## HfWO₅ (space group Pmc2₁)
DFT-LDA results
CBM effective mass: 1.56 m_0

## Li₆MgO₄ (space group P6₃mc)
DFT (PBE) results
formation enthalpy: -1.86 eV/atom

## MoN (space group P6₃/mmc), (101̄0) in-plane biaxial strain of +1.6%
PET-OMat-S (machine-learned potential) results
V/N: 10.3 Å3/atom
expt.: unstrained MoN (P63mc): volume 10.01 Å³/atom (diffraction)

## ordered In₀.₅Ga₀.₅Te (space group P6̄m2)
PBE+D3(BJ) results
mass density: 5.614 g/cm³
mean nearest-neighbour (NN) spacing: 2.694 Å
lattice parameter a: 4.199 Å
cell parameter along the c axis: 17.04 Å
mean distance d_avg of the 3 nearest atoms from the Te site: 2.774 Å